LiPd2Si (Fm-3m): calculated and measured properties

Electron-phonon coupling. Measurements give 0.49 (full Heusler L21, ceramic, by McMillan's formula, heat capacity with McMillan formula). Calculations give 0.48 with linear response in PBEsol.

Lattice constant a. Measurements give 5.906 Å (Heusler L21, 300 K, powder XRD). Calculations give 5.904 Å with r2SCAN and 5.876 Å with PBEsol.

Debye temperature. In the lab it is 230 K (polycrystal, calorimetric, T³ term of the low-temperature heat capacity). Calculations give 346.1 K with r2SCAN, 351.8 K with AM05, 297.4 K with PET-OMAD-S (machine-learned potential) and 345.4 K with PBEsol.